Computed values

compound & space group & method & calculated energy gap [eV] & lab value \\
\hline
SrCa2P2 & P-3m1 & an optimally tuned hybrid with spin-orbit coupling & 2.73 & - \\
Ba16Hf3Ti12GeO48 & I4mm & HSE06 & 3.64 & - \\
tetragonal mercury cadmium selenide Hg$_{4}$CdSe$_{5}$ & I$\bar{4}$m2 & HSE06 & 0.12 & - \\
triclinic Ca$_{12}$ThTi$_{11}$(BO$_{3}$)$_{24}$ & P$\bar{1}$ & HSE06 & 4.85 & - \\
orthorhombic intermetallic La$_{3}$Co$_{2}$Al$_{3}$ & Cmcm & r²SCAN & 0.00 & - \\
BaAu2GeSe4 & I222 & HSE06 & 1.04 & - \\
trigonal barium hafnium rhenium oxide Ba$_{24}$Hf$_{5}$ReO$_{36}$ & P$\bar{3}$ & HSE06 & 2.53 & - \\
orthorhombic copper zinc silicon sulfide & - & DD-RSH-CAM with spin-orbit coupling & 3.29 & optical gap = 3.25 eV (orthorhombic wurtz-stannite, optical band edge) \\
Mg15HgZn8Se16S8 & P1 & r2SCANh & 3.33 & - \\
orthorhombic zinc beryllium sulfide ZnBe$_{2}$S$_{3}$ & Fdd2 & DD-r2SCANH with spin-orbit coupling & 4.67 & - \\
HgCdTeS & Pmc21 & HSE06 & 0.68 & - \\
Ba4TiSb4 & P-43n & r2SCAN+rVV10 & 1.15 & - \\
Cd2Ti3O8 & C2/m & HSE06 & 4.12 & - \\
orthorhombic iron aluminum silicide Fe$_{5}$AlSi$_{4}$ & P2$_{1}$2$_{1}$2$_{1}$ & r²SCAN & 0.00 & - \\
rhombohedral intermetallic Fe$_{2}$Ir$_{3}$ & R$\bar{3}$m & r²SCAN & 0.00 & - \\
monoclinic sodium niobium sulfide NaNbS$_{6}$ & Cc & r²SCAN & 1.87 & - \\
monoclinic zirconium tungsten oxide ZrWO$_{4}$ & P2/c & HSE06 & 1.45 & - \\
K2NaAlP2 & Ibam & HSE06 & 2.47 & - \\
orthorhombic strontium iron oxide Sr$_{2}$Fe$_{2}$O$_{5}$ & Fmmm & r2SCANh & 2.60 & Sr2Fe2O5 (Ima2): band gap = 2.0 eV (film, optical transmission edge) \\
Hf2CoCuGe2 & Pmc21 & r²SCAN & 0.00 & - \\
M'-type gadolinium tantalate & - & HSE06 & 5.71 & - \\
orthorhombic gadolinium scandium aluminum oxide Gd$_{11}$ScAl$_{20}$O$_{48}$ & F222 & HSE06 & 5.89 & - \\
Hf12Sn3OsO32 & C2 & HSE06 & 2.12 & - \\
dreyerite (BVO) & - & HSE06 & 3.74 & - \\